crystal; symmetry; case; functional; computed smallest direct gap [eV]; experiment
BaH2; Pnma; -; GGA-PBE; 3.334; -
HfSi5C6; P3m1; -; HSE03; 1.868; -
AlGaO3; R3c, rhombohedral; ε_biax = +1% in the (0001) plane; GGA-PBE; 4.159; AlGaO3 (alloy, R-3c): band gap = 6.45 eV (film, XPS energy-loss onset)
Al2O3; C2/c, monoclinic; -; PBE0@PBE; 7.211; Al2O3 (hR10, R-3c): band gap = 8.7 eV (ceramic, >99% purity)